Simulation summary

Formula & Space group & Case & experiment & Theory & Remark & Mean atomic volume [Å3/atom] \\
\hline
CuPb$_4$P$_3$ & #187 & at 1 gigapascals & - & PBE & - & 27.1 \\
AlB7N8 & Imm2 & - & - & GFN1-xTB (tight binding) & doubtful: it relaxed to a cell whose proportions differ from the given one's by over 8% & 10.8 \\
LaAlGa$_2$S$_6$ & #123 & - & - & SevenNet-l3i5 (machine-learned potential) & - & 21.2 \\
tetragonal lead titanate & #99 & biaxially strained by -2.4% in the (110) plane & unstrained PbTiO3 (P4mm): volume = 12.62 Å³/atom (298 K, diffraction) & PBE & - & 13.5 \\
Ag$_2$CuSn & #25 & biaxially strained by -1% in the (001) plane & - & MACE-MPA-0 (machine-learned potential) & - & 17.7 \\
NiPd & #166 & - & - & MACE-MPA-0 (machine-learned potential) & - & 13.4 \\
Cd$_3$STe$_2$ & #119 & - & - & Stillinger-Weber (force field) & - & 30.7 \\
Ti$_2$ZrMoC$_4$ & #12 & biaxially strained by -0.5% in the (001) plane & - & PBE & - & 10.8 \\